[DFT-PBEsol] ordered Sn₀.₉Si₀.₁ [R3m], biaxially strained by +2% in the (0001) plane (remark: without LO-TO splitting): top zone-centre optical mode = 304 cm⁻¹
[DFT (r2SCAN)] Nb₃Hg [Pm3̄n] (remark: without LO-TO splitting): top zone-centre optical mode = 194 cm⁻¹
[optB88-vdW] SrRu₂O₆ [P3̄1m], +2.25% shear deformation between [11̄00] and [0001] (remark: doubtful: the differences between the cells may be largely numerical noise or rounding; without LO-TO splitting): top zone-centre optical mode = 637 cm⁻¹; vs measured: unstrained SrRu2O6 (layered hexagonal, Ru honeycomb, P-31m): highest zone-centre phonon = 632.5 cm⁻¹ (powder, 300 K, polarized Raman)
[r²SCAN+D3(BJ)-ATM] barium aluminum niobate [Fm3̄m] (remark: without LO-TO splitting): top zone-centre optical mode = 768 cm⁻¹
[HISS] ordered IrPTe₀.₇₅S₀.₂₅ [R3], +3% biaxial strain parallel to (0001), zero out-of-plane strain (remark: without LO-TO splitting): top zone-centre optical mode = 408 cm⁻¹
[DFT (r2SCAN)] ZrGe2 [Fddd] (remark: without LO-TO splitting): top zone-centre optical mode = 259 cm⁻¹
[DFT-PBEsol] ordered MgSe₀.₅Te₀.₅ [P4/mmm], +2.25% shear deformation between [100] and [001] (remark: without LO-TO splitting): top zone-centre optical mode = 247 cm⁻¹
[MACE-MPA-0 (machine-learned potential)] TaAu [Cmme], at 5 GPa (remark: without LO-TO splitting): top zone-centre optical mode = 144 cm⁻¹
[DFT (r2SCAN)] ordered In₀.₅Ga₀.₅As₀.₂₅Sb₀.₇₅ [Pmm2], biaxially strained by +1% in the (100) plane (remark: without LO-TO splitting): top zone-centre optical mode = 223 cm⁻¹
[DFT-PBEsol] NbZn₂ [Immm], lattice fixed to that of NbPd₂ (remark: without LO-TO splitting): top zone-centre optical mode = 217 cm⁻¹
[MACE-MPA-0 (machine-learned potential)] LiAgB2S4 [I-4] (remark: without LO-TO splitting): top zone-centre optical mode = 601 cm⁻¹
[DFT (r2SCAN)] Sc2ZnGa [Fm-3m] (remark: without LO-TO splitting): top zone-centre optical mode = 235 cm⁻¹
[hybrid DFT (HSE06)] YCd₂SbO₆ [R3], lattice fixed to that of YCd₂BiO₆ (remark: without LO-TO splitting): top zone-centre optical mode = 674 cm⁻¹
[PET-OMat-S (machine-learned potential)] InAlNSb [R3m] (remark: doubtful: it relaxed to a cell whose proportions differ from the given one's by over 8%; without LO-TO splitting): top zone-centre optical mode = 533 cm⁻¹
[PET-OMat-S (machine-learned potential)] Rb₃AuBr₂ [I4/mmm] (remark: without LO-TO splitting): top zone-centre optical mode = 76 cm⁻¹
[DFT-PBEsol] CuAgGeS2Te [Cm], -1.5% biaxial strain in the (010) plane (remark: without LO-TO splitting): top zone-centre optical mode = 381 cm⁻¹
[DFT-PBEsol] ordered In₀.₂₅Ga₀.₅Al₀.₂₅As [I4̄2m] (remark: without LO-TO splitting): top zone-centre optical mode = 362 cm⁻¹
[MACE-MPA-0 (machine-learned potential)] PdFeOTe [P4/nmm], -1.5% uniaxial strain along [110] (remark: doubtful: this method may have relaxed the cell to another structure than the given one; without LO-TO splitting): top zone-centre optical mode = 489 cm⁻¹
[DFT (r2SCAN)] Cr3WSb8 [P422], -3.6% biaxial strain in the (110) plane, other dimensions held (remark: without LO-TO splitting): top zone-centre optical mode = 235 cm⁻¹
[DFT (r2SCAN)] Cu₅Ge [Cmmm], lattice fixed to that of Cu₅Si (remark: without LO-TO splitting): top zone-centre optical mode = 256 cm⁻¹
[HSE06+D3(BJ)] VTaCSe₂ [P3m1], biaxially strained by +1.5% in the (112̄0) plane (remark: without LO-TO splitting): top zone-centre optical mode = 627 cm⁻¹
[HISS] CsRb₂NbSe₃Te [Cm], uniaxial strain ε = +2% along [010] (remark: without LO-TO splitting): top zone-centre optical mode = 330 cm⁻¹
[PBE0] ordered KSe₀.₇₅S₀.₂₅ [P3m1] (remark: without LO-TO splitting): top zone-centre optical mode = 374 cm⁻¹
[vdW-DF-cx] CsCl-type ruthenium monosilicide [Pm3̄m] (remark: without LO-TO splitting): top zone-centre optical mode = 226 cm⁻¹
[DFT (r2SCAN)] Cr2Co [Fd-3m], -1% biaxial strain in the (111) plane (remark: without LO-TO splitting): top zone-centre optical mode = 321 cm⁻¹
[MACE-MPA-0 (machine-learned potential)] Mo₄WRu [P4/mmm] (remark: without LO-TO splitting): top zone-centre optical mode = 219 cm⁻¹
[DFT (LDA)] Ga₄SnBi₂Se [I4̄2m], lattice fixed to that of Ga₄SnSb₂Se (remark: without LO-TO splitting): top zone-centre optical mode = 232 cm⁻¹
[DFT (LDA)] open-framework elemental silicon (Si24), biaxially strained by +1% in the (010) plane (remark: without LO-TO splitting): top zone-centre optical mode = 524 cm⁻¹; vs measured: unstrained Si (diamond cubic, Fd-3m): highest zone-centre phonon = 520 cm⁻¹ (single crystal, micro-Raman)
[DFT (r2SCAN)] ZnAl₂HfN₄ [I4̄2m] (remark: without LO-TO splitting): top zone-centre optical mode = 752 cm⁻¹
[DFT-PBEsol] tetragonal silicon(IV) sulfide [I4̄2d], +3.38% shear deformation between [110] and [001] (remark: without LO-TO splitting): top zone-centre optical mode = 541 cm⁻¹; vs measured: unstrained SiS2 (bulk chain structure of edge-sharing tetrahedra, Ibam): highest zone-centre phonon = 630 cm⁻¹ (Raman)
[MACE-MPA-0 (machine-learned potential)] PbMgSnTe₃ [Imm2] (remark: without LO-TO splitting): top zone-centre optical mode = 174 cm⁻¹
[PET-MAD-S 1.6 (machine-learned potential)] In2Al2P3As [P-4m2], +3% uniaxial strain along [110] (remark: without LO-TO splitting): top zone-centre optical mode = 415 cm⁻¹